| compound | symmetry | system | method | result | experiment |
|---|---|---|---|---|---|
| yttrium orthotantalate (YTaO4) | P2/c, #13 | (010) face, film thickness 5.4 Å | PBE0@PBE | calculated Eg 7.48 eV | YTaO4 (P2/c): optical gap = 5.1 eV (at an unstated temperature, from absorption and luminescence, on a powder) |
| ZnHgCdSe3 | Imm2, #44 | - | HSE | calculated largest eigenvalue gap in the neighborhood of the Fermi level 1.196 eV; calculated occupied-unoccupied gap 1.196 eV | - |
| tricopper silicide (Cu3Si) | - | slab model of the (100) surface, ca. 7 Å thick, outermost copper exchanged for zinc | GGA-PBEsol | WF 4.60 eV | - |
| PbMg5 | P-62m, #189 | (10-10) face, film thickness 19.3 Å | EAM (force field) | surface energy 0.45 J/m² | - |
| half-Heusler RuNbSb | F-43m, #216 | (110) face, film thickness 4.4 Å | revPBE | WF 3.79 eV | - |
| TiZrSrBaO6 | F-43m, #216 | - | LDA | formation energy per atom -3.62 eV atom⁻¹ | - |
| Al5PAs3Sb | R3m, #160 | neutral antimony antisite on the phosphorus site (Sb_{P}), simulation box of 40 atoms | PBE0 | calculated largest eigenvalue gap in the neighborhood of the Fermi level 1.549 eV; calculated occupied-unoccupied gap 1.549 eV | - |
| Nb3TaO10 | Pm, #6 | - | SevenNet-0 (machine-learned potential) | mean atomic volume 18.8 Å³ per atom | - |